[r2SCAN with HSE06 band edges] CaGa2As2 (space group #166), substitutional carbon impurity at the arsenic site: transition level above valence band (0/-1) = 0.01 eV, transition level below conduction band (0/-1) = 0.39 eV
[r2SCAN meta-GGA] NbCuGa2 (space group #123), (001) surface plane, terminated by half a layer of Ga over NbCu: surface energy = 2.1 J/m²
[r2SCAN meta-GGA] Cs3Sb2(NO3)3F6 (space group C2/c), (100) surface, ending in O over O and CsNF: outer atoms move out from slab middle (O) = -0.14 Å
[r2SCAN+rVV10] Sn2Cl3F (space group #12): exfoliation energy = 16.3 meV/Å², exfoliation energy = 44 meV/atom, layer ionisation energy = 6.93 eV
[r2SCAN meta-GGA] InGa7N8 (space group Cm), (001) surface, ending in Ga2N over N, from the bulk band edges: electron affinity = 4.2 eV
[HSE06 hybrid DFT] HfO2, migration of the indium interstitial, polar orthorhombic, triply positive (remark: r2SCAN's barrier changed by +0.53 eV from the smaller supercell to the larger, so it may not be converged in the cell's size; r2SCAN's value in the smaller cell, where this and the later corrections are taken, differs from the larger cell's by 0.53 eV; this method missed its lab check): migration barrier (along [0 0 1]) = 2.27 eV
[r2SCAN meta-GGA] γ-TaON: computed least direct gap with spin-orbit coupling = 2.83 eV [experiment: smallest direct gap = 2.59 eV (powder, optical)]
[r2SCAN with HSE06 band edges] Cu6Zn3Sn3Se4S8 (space group #8), substitutional fluorine impurity at the selenium site, 2a position with (x, y, z) = (0.22, 0, 0.42) (remark: further charges may be stable): transition level above valence band (+1/-1) = 0.69 eV, transition level below conduction band (+1/-1) = 0.24 eV
[HSE06 on a learned potential's paths] Sc4C3 (space group I-43d), Sc migration by the vacancy mechanism, charge: 3, path: the easiest: migration barrier = 0.89 eV
[r2SCAN with HSE06 band edges] CdGeN2 (space group #122), substitutional carbon impurity at the nitrogen site, in equilibrium with the competing phases the host would decompose into: formation energy with Fermi level at valence band top (charge +3) = 2.46 eV, formation energy with Fermi level at valence band top (charge +2) = 2.61 eV, formation energy with Fermi level at valence band top (charge 0) = 3.12 eV, formation energy with Fermi level at valence band top (charge -1) = 4.60 eV
[r2SCAN+rVV10] Cs3Zr7BCl20 (space group #167), (01-12) surface plane, terminated by 2 Cl over Zr, from the bulk band edges: ionization potential = 4.9 eV
[r2SCAN meta-GGA] Cu3NbSeS3 (space group #160), (10-11) surface plane, terminated by half a layer of Cu over Se, from the bulk band edges: electron affinity = 3.0 eV
[r2SCAN+rVV10 with HSE06 band edges] Cd3ZnTe4 (space group #121), substitutional cerium impurity at the cadmium site, 2a site (0, 0, 0), most favorable growth conditions for the defect (remark: further charges may be stable): formation energy with Fermi level at valence band top (charge +2) = 1.13 eV, formation energy with Fermi level at valence band top (charge +1) = 0.53 eV
[r2SCAN with HSE06 band edges] AgAlS2 (space group #156), sulfur vacancy, Wyckoff position 1c at (2/3, 1/3, 0.26) (remark: further charges may be stable; The perfect crystal gains by a distortion that a defect or a carrier set off in another calculation, so it is probably unstable at 0 K, and these numbers are for the undistorted form): emission width at 300 K (hole capture at charge 0) = 0.41 eV
[r2SCAN meta-GGA] Ca2Hf3O8 (space group #12), (110) surface plane, terminated by O over O and Ca, from the bulk band edges: ionization potential = 6.6 eV
[HSE06 hybrid DFT] Sr5CaTe6 (space group #12), (010) surface plane, terminated by Sr2Te2 over SrCaTe2, from the bulk band edges: electron affinity = 2.4 eV